Calculated properties

Q: What does r2SCAN meta-GGA give for L10 RhTi (-2% (001) biaxial strain)?
A: The cell parameter a is 2.882 Å, the lattice parameter c is 3.488 Å, the D_calc is 8.640 g/cm^3, the average nearest-neighbor distance ⟨dNN⟩ is 2.682 Å, the minimum first-shell distance around Ti is 2.682 Å and the longest Ti–neighbour distance in the first coordination sphere is 2.882 Å.
Experimentally, unstrained RhTi (P4/mmm) has a = 2.988, c = 3.35 Å (diffraction). Experimentally, unstrained RhTi (phase not stated) has a density of 8.31 g/cm³.

Q: What does r²SCAN+rVV10 give for C10HgMn2O10 (P-1) (biaxially strained by +4.5% in the (010) plane, cell otherwise fixed)?
A: The average nearest-neighbor distance ⟨dNN⟩ is 1.268 Å, the minimum first-shell distance around O is 1.145 Å and the longest O–neighbour distance in the first coordination sphere is 1.148 Å.

Q: What does HSE06+D3 give for O2IF (Cc)?
A: The hole effective mass mh* harmonically averaged over directions is 1.976 m_0.

Task: estimate the r²SCAN+D3(BJ) result for HfTa2Pt2S10 (C2/m).
Answer: average volume per atom 20.0 Å^3/atom